Crystal & Symmetry & Case & Method & Remark & Result & measured \\
\hline
Pb2FeNbO6 & P4/mmm, no. 123 & +0.5% biaxial strain in the (100) plane & GGA-PBE & - & cell volume per atom 13.1 Å³ per atom & - \\
LiCuO2 & R-3m, no. 166 & - & LDA (VWN) & not the ground state; doubtful: it includes the strain energy of another functional's geometry & energy difference ΔE with respect to the C2/m phase 105.7 meV atom⁻¹ & - \\
LuGaO3 & P63/mmc & - & HSE06@PBE & - & computed Eg 4.42 eV & - \\
Ni9Al2Ge & P4/mmm, no. 123 & +1.5% biaxial strain in the (100) plane & GGA-PBEsol & - & lattice constant c 10.73 Å; mass per unit volume 8.216 g/cm³; ⟨dNN⟩ 2.480 Å; minimum first-shell coordination distance d_min of Ni 2.479 Å; longest Ni–X distance (X = first-shell neighbor) 2.535 Å; strain component in the direction normal to (100) -1.923 % & - \\
CoAl2B6 & R-3m, no. 166 & - & GGA-PBE & not the ground state & net magnetization 0.20 Bohr magnetons per atom & - \\
ScTaO4 & Cmc2_1, no. 36 & -1.2% uniaxial strain along [100] & MACE-MPA-0+D3(BJ) (machine-learned potential) & - & total energy per atom referenced to zero strain 0.867 meV atom⁻¹; axial stress under uniaxial loading (tensile positive) -1.749 GPa & - \\
ordered Ge0.1Si0.9 & I-4, no. 82 & - & GLLB-SC & - & computed Eg 1.01 eV & - \\
HfO2 & P4_2/nmc, no. 137 & -2% biaxial strain in the (001) plane & GGA-PBE & - & minimum optical phonon frequency ω_min at the Γ point (imaginary modes negative) 91.45 1/cm; relative permittivity εr (electronic contribution, averaged over directions) 5.010; zero-frequency electronic refractive index (directional average) 2.238; optical birefringence (extraordinary minus ordinary) -0.076 & unstrained HfO2 (phase not stated): electronic permittivity = 4 (from refractive index squared), refractive index = 1.95 (infrared) \\
cassiterite (SnO2) & - & - & PET-OMAD-S (machine-learned potential) & - & elastic stiffness constant C44 87.47 GPa; ν (Hill average) 0.381; longitudinal wave speed cL in a polycrystal 5.980 km/s; S-wave velocity of the polycrystalline material 2.619 km/s; θD from elastic constants 382.7 K & C44 = 103 GPa (single crystal, ultrasonic pulse superposition), Poisson's ratio = 0.29 (single crystal, Voigt-Reuss-Hill average of ultrasonic elastic constants), longitudinal speed of sound = 6.95 km/s (cassiterite), transverse speed of sound = 3.4 km/s (cassiterite, mean value for mineral), Debye temperature = 563 K (rutile) \\
ordered Si1.5Sn0.5C & P3m1, no. 156 & +2.4% biaxial strain in the (0001) plane, other dimensions held & r2SCAN meta-GGA & doubtful & density of states within about 0.2 eV of the Fermi energy 0.033 states/eV per atom & - \\
W2TaReS8 & P-6m2 & - & DFT-LDA & - & cell volume per atom 17.3 Å³ per atom & - \\
W3TeO12 & Pmm2, no. 25 & - & r2SCAN meta-GGA & - & cell volume per atom 13.7 Å³ per atom & - \\
TaNb2P3 & Cmmm, no. 65 & - & GGA-PBE & doubtful: it includes the strain energy of another functional's geometry & ΔHf -0.58 eV per atom & - \\
InGe2TaO6 & P4/mmm, no. 123 & - & GGA-PBE & doubtful: it includes the strain energy of another functional's geometry & ΔHf -1.40 eV per atom & - \\
ordered CuIn0.5Ga0.5O2 & P-3m1, no. 164 & - & r2SCAN meta-GGA & - & minimum optical phonon frequency ω_min at the Γ point (imaginary modes negative) 44.10 1/cm & - \\
ordered HfS1.75Se0.25 & R3m, no. 160 & - & MACE-MPA-0 (machine-learned potential) & - & elastic stiffness constant C44 25.05 GPa & - \\
CaAg & Cmcm, no. 63 & +1% biaxial strain in the (001) plane, other dimensions held & MACE-MPA-0 (machine-learned potential) & - & total energy per atom referenced to zero strain 1.093 meV atom⁻¹; half-trace of the in-plane stress tensor (compression negative) 0.625 GPa & - \\
rutile TiO2 & P4_2/mnm, no. 136 & +1.5% biaxial strain in the (001) plane & GFN1-xTB (tight binding) & - & cell volume per atom 9.5 Å³ per atom & unstrained TiO2 (P42/mnm): volume = 10.38 Å³/atom (diffraction) \\
CaMgNCl & I-4m2, no. 119 & - & HSE06@PBE & - & computed Eg 2.49 eV & - \\
Ga5Al2P2As5 & R3m, no. 160 & +1.5% uniaxial strain along [1-100] & GFN1-xTB (tight binding) & - & total energy per atom referenced to zero strain 1.358 meV atom⁻¹; axial stress under uniaxial loading (tensile positive) 1.277 GPa & - \\
ordered Pt2Ge0.5Si0.5 & P-6m2, no. 187 & on the lattice of Co4GeSi & GGA-PBE & - & ⟨dNN⟩ 2.337 Å; mean distance between the Pt site and its first-shell neighbors 2.536 Å & - \\
BaCrSb2 & I4/mmm, no. 139 & -0.75% uniaxial strain along [001] & GGA-PBE & - & cell parameter a 4.421 Å; lattice constant c 24.88 Å; mass per unit volume 5.913 g/cm³; ⟨dNN⟩ 3.044 Å; minimum first-shell coordination distance d_min of Sb 2.746 Å; longest Sb–X distance (X = first-shell neighbor) 3.126 Å & - \\
ordered In0.25Ga0.75N & Cm, no. 8 & -3% biaxial strain in the (100) plane & GGA-PBEsol & - & cell volume per atom 11.8 Å³ per atom & - \\
PbSnO2 & P4mm & +3.6% biaxial strain in the (001) plane, other dimensions held & DFT-LDA & without LO-TO splitting & top zone-centre optical mode 392 1/cm & - \\
GeSe & - & two-dimensional crystal, +1.5% biaxial strain in its plane & HSE06@PBE & - & computed Eg 1.38 eV & - \\
IrPdGe & P6_3/mmc, no. 194 & - & GGA-PBE & doubtful: it includes the strain energy of another functional's geometry & ΔHf -0.05 eV per atom & - \\
RhCo & P-6m2, no. 187 & - & GGA-PBEsol & - & net magnetization 1.24 Bohr magnetons per atom & - \\
ordered Sn0.75Ge0.25Te & R3m, no. 160 & +1.2% biaxial strain in the (10-10) plane & GGA-PBEsol & - & cell volume per atom 30.4 Å³ per atom & - \\
YLuO3 & P2_1/m, no. 11 & - & GGA-PBEsol & without LO-TO splitting & top zone-centre optical mode 602 1/cm & - \\
ordered MoS1.25Se0.75 & Pm, no. 6 & - & HSE06@PBE & - & computed Eg 1.20 eV & - \\
18H-SiC & - & +1% biaxial strain in the (11-20) plane & GGA-PBEsol & - & cell parameter a 3.101 Å; lattice constant c 45.81 Å; mass per unit volume 3.163 g/cm³; ⟨dNN⟩ 1.892 Å; minimum first-shell coordination distance d_min of Si 1.891 Å; longest Si–X distance (X = first-shell neighbor) 1.911 Å & unstrained SiC (6H, P63mc): density = 3.21 g/cm³; unstrained SiC (α, 19-layer, P3m1): a = 3.073, c = 47.75 Å \\
Si7C & C2/m & +2.25% biaxial strain in the (001) plane, other dimensions held & GFN1-xTB (tight binding) & - & density of states within about 0.4 eV of the Fermi energy 0.116 states/eV per atom & - \\